| Formula | Symmetry | Case | Theory | Result | measured |
|---|---|---|---|---|---|
| Sr3ZnVO6 | Cc | - | PBE+U | volume 13.9 A^3/atom | - |
| rhombohedral C2NbTa | R-3m, No. 166 | - | DFT (PBE) | volume 11.2 A^3/atom | - |
| CdZnTe2 | P3m1 | +1.5% biaxial strain in the (0001) plane | DFT (PBEsol) | lattice constant a 4.476 Å; length of lattice vector c 7.232 Å; density ρ 5.730 g/cm³; mean nearest-neighbour distance 2.686 Å; shortest Te–neighbor distance in the first coordination shell 2.633 Å; d_max from Te to its first coordination shell 2.797 Å | - |
| cubic perovskite YAlO3 | Pm-3m | at 2 GPa | DFT (PBEsol) | volume 9.8 A^3/atom | YAlO3 (P63/mmc) at ambient pressure: volume 12.34 Å³/atom (diffraction) |